Simulation summary

[r²SCAN+rVV10] SnIrS [P2_1/c, #14]: volume = 18.7 Å³ per atom
[r²SCAN+U] Li2V3O7 [P1]: formation energy = -2.43 eV per atom
[DFT (r2SCAN)] yavapaiite-type BaHf(PO4)2: density = 4.69 g/cm³, energy above competing phases = -15 meV/atom, cohesive energy = 6.26 eV/atom
[r²SCAN+U] Li2V5F12 [R-3, #148]: volume = 12.4 Å³ per atom
[PET-OMat, Reuss's bound at 300 K, on a structure that the potential relaxed and DFT didn't] Mn3O5 [P-1, #2]: Reuss bulk modulus at 300 K by a learned potential = 101.6 GPa
[DFT (r2SCAN)] GdU2O6F [Aem2, #39]: calculated least direct gap = 0.68 eV
[vdW-DF3-opt2] BiCdO2Br [Cmcm, #63]: formation energy = -1.18 eV per atom
[DFT (r2SCAN)] Co2BeSi2 [P-3m1]: density = 5.59 g/cm³, energy above competing phases = 33 meV/atom, cohesive energy = 4.91 eV/atom, states at Fermi level = 0.46 per eV per atom
[DFT (r2SCAN)] LiAgTa2O6 [I4/mmm, #139]: net magnetic moment = 0.00 μB per atom
[hybrid DFT (HSE06)] Ba2YbCl6 [P-3m1, #164]: calculated band gap = 3.50 eV
[DFT (r2SCAN)] tetragonal inverse spinel magnesium orthostannate: volume = 11.5 Å³ per atom
[DFT (r2SCAN)] Na5Sn6 [P1, #1]: formation energy = -0.16 eV per atom
[r²SCAN+rVV10] Ba2CdBi2 [Ibam, #72]: density = 6.80 g/cm³, cohesive energy = 3.12 eV/atom
[r²SCAN+U] TlFeF4 [P2_1/m, #11]: volume = 16.1 Å³ per atom
[DFT (PBE)] potassium iodide [Cmcm, #63]: volume = 44.3 Å³ per atom [expt.: KI (Fm-3m): volume 43.78 Å³/atom (diffraction)]
[r²SCAN+U] ZnMn2O4 [I41/amd]: largest altermagnetic splitting = 0.29 eV, mean altermagnetic splitting = 0.073 eV